| crystal | space group | case | expt. | method | remark | theoretical band gap [eV] |
|---|---|---|---|---|---|---|
| Al₂AgRu₂Ti | Cmmm | lattice fixed to that of TiRu₂RhAl₂ | - | DFT-r2SCAN | - | 0.00 |
| NbVF6 | I4/mmm | +4.5% biaxial strain in the (001) plane | - | DFT-PBEsol | - | 0.00 |
| HfScP₂ | C2/m | - | - | DFT-HSE06 | - | 0.00 |
| CdSnGeZnO₄ | Pm | - | - | DD-r²SCANH | - | 1.78 |
| Ba₂P | Pnnm | - | - | DFT-HSE06 | - | 0.00 |
| Sn₃STe₃Se₂ | P1 | - | - | HSE06+D3(BJ) | - | 0.00 |
| thortveitite (scandium disilicate) | - | - | - | DFT-HSE06 | - | 6.39 |
| AlInCu₂Te₄ | I-4 | - | - | MS2 | - | 0.85 |
| Ag₂O₃ (disilver trioxide) | Fdd2 | -3% biaxial (100) strain at constant perpendicular cell length | - | optB88-vdW | doubtful: it relaxed to a cell whose proportions differ from the given one's by over 8% | 0.38 |
| Al₂B₃N₅ | I-4m2 | pressurized to 8 GPa | - | DFT-HSE06 | - | 3.72 |
| InZrSc₂ | P4/mmm | biaxial ε∥ = +2%, (001) plane | - | DFT-r2SCAN | - | 0.00 |
| MoMg₂O₅ | Cmcm | - | - | HSEsol | - | 3.24 |
| Si7Ge9 | P3m1 | - | - | r²SCAN+SOC | - | 0.35 |
| SbTe₅ | P2/m | biaxial ε∥ = +2%, (001) plane | - | HSEsol | - | 0.00 |
| GaAuMg₂Se₄ | I-42m | pressurized to 8 GPa | - | DFT-r2SCAN | - | 1.76 |
| Ga₃NSb₂ | I-4m2 | - | - | DFT-HSE06 | - | 0.00 |
| Sn₂SSeTe₂ | R3m | - | - | DFT-HSE06 | - | 0.00 |
| Mo₄Nb | P-1 | - | - | DFT-r2SCAN | - | 0.00 |
| ZnMg₃Se₄ | R-3m | pressurized to 7.5 GPa | - | mBEEF | - | 1.56 |
| SnMo₃S₇Te | P3m1 | -0.5% uniaxial deformation along [1-100] | - | HISS+SOC | - | 0.00 |
| Ga4C3 | R-3m | +1.6% biaxial strain in the (0001) plane, other dimensions held | - | evGW0@PBEsol | - | 1.00 |
| AlInAsSb | Pmm2 | pressurized to 0.5 GPa | - | GLLB-SC | - | 0.63 |
| Sn₉C | R3m | - | - | DFT-HSE06 | - | 0.00 |
| inverse perovskite SnCa₃O | - | biaxial ε∥ = +0.75%, (110) plane | - | DFT-r2SCAN | doubtful: the gap is so narrow that the bands may be crossed or inverted | 0.13 |
| La₂SeF₂Cl₂ | R-3m | +2.4% axial strain along [1-100] at fixed cross-section | - | DFT (LDA) | - | 2.50 |
| NiMg₃O₄ | Pm-3m | -1.5% uniaxial deformation along [110] | - | DFT-HSE06 | - | 5.04 |
| CdHgSeTe | R3m | +2% biaxial strain in the (0001) plane | - | DFT-HSE06 | - | 0.25 |
| GaInN₂ | R-3m | biaxial ε∥ = -0.8%, (10-10) plane | In0.5Ga0.5N (alloy, wurtzite, P63mc): band gap = 1.75 eV (film, 295 K, optical absorption) | r²SCANh | - | 1.75 |
| AgAuIn2Te4 | Fmm2 | - | - | DD-r²SCANH | - | 1.86 |
| Ba₃SeTe₂ | P-3m1 | - | - | PBE0 | - | 3.07 |
| Zr₄CN₃ | P-3m1 | - | - | DFT-PBEsol | - | 0.00 |
| AgNCO | R-3 | pressurized to 4 GPa | - | DFT-HSE06 | - | 4.34 |